{"compound": "ZrTiSe4", "space_group": "P2/m", "system": "tungsten atom occupying a titanium lattice site, site fraction 1/4", "method": "DFT-r2SCAN", "remark": "doubtful: it includes the strain energy of another functional's geometry", "substitution energy [eV]": 3.54}
{"compound": "Ga2NP(110)", "space_group": "Pmc21", "system": "6.1 Å thick film", "method": "DFT-r2SCAN", "CBM depth below vacuum [eV]": 3.59}
{"compound": "Mg8Rh3Au", "space_group": "C2/m", "method": "PET-MAD-S 1.6 (machine-learned potential)", "bulk modulus [GPa]": 77}
{"compound": "FeAsO4", "space_group": "P-1", "system": "cobalt atom occupying an iron lattice site, site fraction 1/10", "method": "RS-DDH", "calculated widest DOS gap near the Fermi level EF [eV]": 3.706, "calculated highest occupied to lowest unoccupied eigenvalue gap [eV]": 3.706, "total spin moment ms of the cell [μ_B]": 1, "largest local spin magnetic moment μ_spin [μ_B]": 4.062}
{"compound": "PbCuF4(010)", "space_group": "C2/m", "system": "5.7 Å thick film", "method": "DFT-HSE06", "net spin moment [Bohr magnetons per atom]": 0.17}
{"compound": "Cu3In", "space_group": "C2/m", "system": "aluminum atom occupying an indium lattice site, site fraction 1/8", "method": "DFT-r2SCAN", "lattice parameter a [angstrom]": 5.397, "cell length b [angstrom]": 5.392, "cell length c [angstrom]": 7.950, "average nearest-neighbor distance at the 12-coordinate dopant site [angstrom]": 2.604, "per-atom volume change ΔV/V0 [%]": -1.525}
{"compound": "V6SiC3", "space_group": "P21/m", "system": "bismuth atom occupying a silicon lattice site, site fraction 1/4", "method": "OFR2", "density of states N(E) averaged over approximately EF ± 0.4 eV [states/eV per atom]": 0.681}
{"compound": "HfTi4C5", "space_group": "I4/mmm", "system": "neutral titanium-site vacancy (site 2 of 2), supercell size: 50 atoms, reference: pure elements", "method": "DFT-HSE06", "remark": "doubtful: it includes the strain energy of another functional's geometry", "formation energy E_f [eV]": 10.29}
{"compound": "Pd8AuSn2", "space_group": "C2/m", "method": "r²SCAN+rVV10", "ΔEf [eV atom⁻¹]": -0.37}
{"compound": "Y3IrPd2Al3", "space_group": "P31m", "system": "neutral yttrium-on-aluminum antisite defect, supercell size: 27 atoms, reference: pure elements", "method": "DFT-PBEsol", "formation energy E_f [eV]": 1.16}
{"compound": "CaCu8Zn4", "space_group": "C2/m", "method": "DFT-PBEsol", "density of states N(E) averaged over approximately EF ± 0.4 eV [states/eV per atom]": 0.353}
{"compound": "Au5CuBi4", "space_group": "I4", "method": "DFT-PBEsol", "cell volume per atom [Å³ per atom]": 22.0}
{"compound": "Nb6SnGeC2", "space_group": "Amm2", "method": "DFT-r2SCAN", "mean nearest-neighbour (NN) distance of germanium for a coordination number of 8 [angstrom]": 2.705}
{"compound": "CdSn4Te5", "space_group": "I4/m", "system": "(100) surface, 9.8 Å film", "method": "DFT-PBEsol", "CBM depth below vacuum [eV]": 4.06}
{"compound": "Rb7Au5O2", "space_group": "Immm", "method": "DFT-PBEsol", "remark": "doubtful: a label or description may not fit the structure that was computed", "lattice parameter a [angstrom]": 5.283, "cell length b [angstrom]": 9.862, "cell length c [angstrom]": 16.59, "measured": "a = 5.685, b = 9.328, c = 16.647 Å (diffraction, on the paper's own axes)"}
{"compound": "Pt5GaAs", "space_group": "P4/mmm", "system": "neutral gallium-on-arsenic antisite defect, 28-atom supercell", "method": "DFT-PBEsol", "density of states N(E) averaged over approximately EF ± 0.4 eV [states/eV per atom]": 0.371}
{"compound": "ZrRhAs(110)", "space_group": "F-43m", "system": "8.5 Å thick film", "method": "HLE17", "ionization potential (IP) [eV]": 4.53}
{"compound": "Co2PtSi2(100)", "space_group": "P4/mbm", "system": "9.9 Å thick film", "method": "DFT-HSE06", "density of states N(E) averaged over approximately EF ± 0.2 eV [states/eV per atom]": 0.284, "electron spin polarization in an energy window around EF [%]": -17.80, "largest local spin magnetic moment μ_spin [μ_B]": 1.755}
{"compound": "InGa2P2Sb(010)", "space_group": "Imm2", "system": "6.2 Å thick film", "method": "mTASK", "remark": "doubtful", "E_vac − EF [eV]": 4.39}
{"compound": "BaMnN3(100)", "space_group": "Cmcm", "system": "8.3 Å thick film", "method": "HSE03", "calculated bandgap [eV]": 0.00}
{"compound": "Au7In6Sn2", "space_group": "R3", "system": "germanium atom occupying an indium lattice site (11-fold site), site fraction 1/12", "method": "DFT-r2SCAN", "density of states N(E) averaged over approximately EF ± 0.4 eV [states/eV per atom]": 0.372}
{"compound": "LiFeMoO4Cl", "space_group": "P21/m", "system": "indium atom occupying an iron lattice site, site fraction 1/4", "method": "r²SCAN+rVV10", "total spin moment ms of the cell [μ_B]": 11, "largest local spin magnetic moment μ_spin [μ_B]": 3.404}
{"compound": "Ge6Se5S", "space_group": "Imm2", "method": "r²SCAN+rVV10", "density of states N(E) averaged over approximately EF ± 0.4 eV [states/eV per atom]": 0.085, "energy of mixing ΔE_mix (reference states: GeS and GeSe, both in space group Amm2) [meV per atom]": 3.764}
{"compound": "Cs4AsP5", "space_group": "Cm", "method": "PBE0", "remark": "doubtful: it includes the strain energy of another functional's geometry", "energy of mixing ΔE_mix (reference states: Cs2As3 and Cs2P3, both in space group Fmmm) [meV per atom]": 10.13}
{"compound": "Zr3Ir2NiZnAl2", "space_group": "Cm", "system": "titanium atom occupying a zirconium lattice site (site 1 of 2), site fraction 1/9", "method": "DFT-HSE06", "density of states N(E) averaged over approximately EF ± 0.4 eV [states/eV per atom]": 0.448}
{"compound": "CaGe2", "space_group": "P-3m1", "system": "yttrium atom occupying a calcium lattice site (7-fold site), site fraction 1/12", "method": "DFT-HSE06", "substitution energy [eV]": 0.18}
{"compound": "GaBP2", "space_group": "P3m1", "system": "neutral gallium-site vacancy (site 2 of 2), supercell size: 32 atoms, reference: pure elements", "method": "TM", "remark": "doubtful: it includes the strain energy of another functional's geometry", "formation energy E_f [eV]": 1.70}
{"compound": "Ta4Nb4Mo", "system": "film with its surfaces parallel to the (110) planes, ≈14-Å-thick layer with the outermost Nb substituted by V, indices in the ordered crystal's lattice basis", "method": "DFT-r2SCAN", "density of states N(E) averaged over approximately EF ± 0.2 eV [states/eV per atom]": 1.402}
{"compound": "TaPdTe2", "space_group": "P21/c", "system": "2D form, thickness 1 layer", "method": "r²SCAN+D3(BJ)", "cleaving energy [J/m²]": 0.49}
{"compound": "ThNiSi(110)", "space_group": "I41md", "system": "10.0 Å thick film", "method": "r²SCAN+rVV10", "E_vac − EF [eV]": 3.58}
{"compound": "wurtz-stannite MgCu2SiSe4", "system": "antimony atom occupying a selenium lattice site (site 1 of 3), site fraction 1/16", "method": "DFT-HSE06", "substitution energy [eV]": 2.22}
{"compound": "Ca2Pd(10-10)", "space_group": "P-62m", "system": "20.5 Å thick film", "method": "DFT-r2SCAN", "density of states N(E) averaged over approximately EF ± 0.2 eV [states/eV per atom]": 0.475}